crystal & symmetry & system & method & volume [Å³/atom] & lab value \\
\hline
ordered Zn$_{0.5}$Cd$_{0.5}$Se$_{0.5}$Te$_{0.5}$ & #25 & -2% [010] uniaxial strain & PBE+D4 & 28.5 & - \\
Mg$_4$CdZnO$_6$ & #10 & at 12 GPa & SevenNet-0+D3(BJ) (machine-learned potential) & 9.5 & - \\
HfTi3Si2Ge2 & Pm & +2% uniaxial strain along [100] & DFT (PBE) & 16.4 & - \\
InBaH$_3$ & #221 & - & DFT (PBEsol) & 15.3 & - \\
ordered MgSn$_{0.5}$Ge$_{0.5}$N$_2$ & #7 & (001) biaxial strain, ε = -1% & DFT (PBEsol) & 12.7 & - \\
LaCd2Ge2 & P-3m1 & - & DFT (PBEsol) & 24.2 & - \\
HfSn$_3$S$_2$Se$_6$ & #156 & - & DFT-LDA & 23.9 & - \\
cubic perovskite BTO & - & P = 4 GPa, Imma starting structure & SevenNet-0 (machine-learned potential) & 12.8 & BaTiO3 (Pm-3m) at ambient pressure: volume = 12.86 Å³/atom (diffraction) \\
titanium orthosilicate & #65 & (001) biaxial strain, ε = +2% & rigid-ion Morse (force field) & 9.6 & - \\
GeSi$_2$N$_4$ & #6 & (100) biaxial strain, ε = -2% & GFN1-xTB (tight binding) & 11.5 & - \\
CrPO$_5$ & #85 & - & DFT (PBEsol) & 12.0 & - \\
Cs$_2$YAgF$_6$ & #225 & - & PET-MAD-S 1.6 (machine-learned potential) & 19.7 & - \\
SnGe$_2$O$_6$ & #21 & - & rigid-ion Morse (force field) & 19.2 & - \\
ordered InP$_{0.8}$As$_{0.2}$ & #44 & -3% [010] uniaxial strain & DFT (PBE) & 26.7 & - \\
SnPtS$_2$Se$_2$ & #156 & - & MACE-MPA-0+D3(BJ) (machine-learned potential) & 22.2 & - \\
Sr$_2$CoNi$_2$F$_{10}$ & #12 & - & PBE+U & 13.0 & - \\